PBEsol predicts that Be2NaRbP2 in P4mm, #99 has a bulk modulus of 28 GPa. PBEsol predicts that BaSe3 in P-421m, #113 has a formation energy of -1.09 eV per atom. HSE06 predicts that SiC in P3m1, #156 (under biaxial strain of +1.5% in the (11-20) plane) (remark: without LO-TO splitting) has a highest zone-center phonon of 926 cm⁻¹. As measured, unstrained SiC (3-layer polytype, F-43m) has a highest zone-centre phonon of 795 cm⁻¹ (Raman). vdW-DF-C09 gives Zn2Au2LuMg in P-3m1, #164 a density of states within about 0.2 eV of the Fermi level of 0.409 states/eV per atom. r²SCANh predicts that Zn2Cd3SSe4 in Imm2 has a computed band gap of 1.91 eV. PBEsol predicts that GaIn2N3 in Pm, #6 has a volume of 14.0 Å³ per atom. rVV10 gives BaAl2PtAu in I4mm a density of states within about 0.2 eV of the Fermi level of 0.583 states/eV per atom. r2SCAN predicts that Pb2ZnBeP2As2 in P1, #1 has a lattice constant a of 5.715 Å, a lattice constant b of 5.716 Å, a lattice constant c of 7.038 Å, a density of 6.161 g/cm³, a mean distance to the nearest neighbour of 2.346 Å and a mean distance from P to its 4 nearest neighbours of 2.455 Å. r2SCAN gives Rb2HOBr in P21/m, #11 (+1% axial strain in the [001] direction) a lowest optical phonon at the zone centre (negative if imaginary) of 36.36 cm⁻¹, a mean electronic relative permittivity of 2.409 and a long-wavelength refractive index (mean over directions) of 1.552. PBEsol+D3(BJ) predicts that Bi2Cu2O2SSe in P4mm, #99 has a bulk modulus of 105 GPa. r²SCAN+D3(BJ)-ATM predicts that TaCsOCl4 in C2, #5 has a static dielectric constant of 7.0. r2SCAN predicts that MnPtNi2 in P4/mmm, #123 has a formation energy of -0.36 eV per atom. CHGNet 0.3.0 (machine-learned potential) predicts that Ru3Zr5 in P4/mmm, #123 (-2.25% axial strain in the [110] direction) (remark: without LO-TO splitting) has a highest zone-center phonon of 173 cm⁻¹. HSE06 predicts that LiNbO3-type TiZnO3 in R3c, #161 (+0.8% axial strain in the [1-100] direction) has a computed smallest direct gap of 4.594 eV. Experiment gives unstrained TiZnO3 (R-3) a band gap of 3.1 eV. r²SCAN+D3(BJ)-ATM predicts that Th2NAsO in P3m1, #156 (under biaxial strain of +0.5% in the (0001) plane) has a static dielectric constant of 24.9. PBEsol gives K3Sc3Se2STe3 in Cm a bulk modulus of 39 GPa.